DFT results

| compound | space group | method | atomic volume [Å³/atom] | expt. |
|---|---|---|---|---|
| C14H20Cl4N2O4U | P-1 | r2SCAN+rVV10 | 11 | volume 11.34 Å³/atom (100 K, diffraction) |
| intermetallic GdY$_{2}$Pd$_{3}$In$_{3}$ | Amm2, orthorhombic | r2SCAN meta-GGA | 22 | - |
| C$_{7}$H$_{16}$N$_{2}$O$_{4}$S | P-1, triclinic | r2SCAN+rVV10 | 8 | - |
| Sr2PoO4 | Pbam | r2SCAN meta-GGA | 16 | - |
| barium ruthenium gallium phosphide BaRuGaP | P4/nmm, tetragonal | r2SCAN meta-GGA | 24 | - |
| intermetallic La$_{8}$CoGa$_{3}$ | P6$_{3}$mc, hexagonal | r2SCAN meta-GGA | 29 | - |
| palladium titanium telluride PdTi$_{3}$Te$_{6}$ | R-3, rhombohedral | r2SCAN meta-GGA | 25 | - |
| cesium lithium molybdenum bromide CsLiMoBr$_{6}$ | C2, monoclinic | r2SCAN+U+rVV10 | 36 | - |
| C$_{15}$H$_{11}$N$_{3}$O$_{6}$ | P-1, triclinic | r2SCAN+rVV10 | 10 | - |
| lutetium osmium boride LuOsB$_{4}$ | Pbam, orthorhombic | r2SCAN meta-GGA | 10 | - |
| intermetallic Sr$_{4}$Au$_{9}$Al$_{13}$ | P-6m2, hexagonal | r2SCAN meta-GGA | 20 | - |
| actinium sulfide AcS$_{2}$ | P2$_{1}$/c, monoclinic | r2SCAN+rVV10 | 25 | - |
| zinc manganese selenide ZnMnSe$_{2}$ | R3m, rhombohedral | r2SCAN meta-GGA | 24 | - |
| K2LiGa3F12 | R-3m | r2SCAN meta-GGA | 14 | - |
| thallium indium iodide Tl$_{2}$In$_{3}$I$_{5}$ | C2/m, monoclinic | r2SCAN+rVV10 | 41 | - |
| barium neodymium iridium oxide Ba$_{2}$NdIrO$_{6}$ | Fm-3m, cubic | r2SCAN meta-GGA | 15 | - |
| B1 Bi2 Ti4 | I4/m, tetragonal | r2SCAN meta-GGA | 19 | - |
| calcium yttrium zirconium nitride CaY$_{3}$Zr$_{2}$N$_{6}$ | C2/m, monoclinic | r2SCAN meta-GGA | 14 | - |
| indium vanadium oxide InVO$_{4}$ | I4$_{1}$/amd, tetragonal | r2SCAN meta-GGA | 12 | InVO4 (Cmcm): volume 13.53 Å³/atom (diffraction) |
| barium chromium oxide Ba$_{2}$CrO$_{5}$ | I4mm, tetragonal | r2SCAN meta-GGA | 17 | - |
| intermetallic Co$_{3}$Ga$_{2}$Al$_{2}$ | R-3m, rhombohedral | r2SCAN meta-GGA | 13 | - |
| TlCeH2Br8 | P-1 | r2SCAN+rVV10 | 31 | - |
| NbVRu | P4/nmm | r2SCAN meta-GGA | 15 | - |
| intermetallic La$_{6}$RhIr$_{2}$ | C2/c, monoclinic | r2SCAN meta-GGA | 33 | - |
| intermetallic SrCaGaSn | Amm2, orthorhombic | r2SCAN meta-GGA | 31 | - |
| Y6RhAs2 | P-62m | r2SCAN+rVV10 | 25 | - |
| Ba6 N6 O1 Tc2 | R-3, rhombohedral | r2SCAN meta-GGA | 22 | - |
| Au4Zn3 | I4/mmm | r2SCAN meta-GGA | 16 | - |
| intermetallic Cu$_{5}$Zn$_{2}$Al | I4/mmm, tetragonal | r2SCAN meta-GGA | 12 | - |
| F1 H4 K1 O4 | Pbca, orthorhombic | r2SCAN meta-GGA | 10 | - |
| Be2 H2 Li1 P1 | P2$_{1}$/m, monoclinic | r2SCAN meta-GGA | 12 | - |
| Ti3V3Ga2 | R32 | r2SCAN meta-GGA | 15 | - |